Simulation summary

Within r2SCAN meta-GGA, Ni5Al4Si6H (No. 1) (non-spin-polarized) is found to have a calculated E_gap of 0.00 eV.
LiSn2N3 (No. 36) was studied in HSE06 hybrid DFT, where its calculated E_gap equals 1.99 eV.
SrAl4 (No. 139) was studied in r2SCAN meta-GGA, where its calculated E_gap equals 0.00 eV.
Within HSE06 hybrid DFT, Be3N2 (beryllium nitride) (No. 206) is found to have a calculated E_gap of 4.57 eV. In the lab, Be3N2 (Ia-3) shows a band gap of 3.8 eV (film, ellipsometry).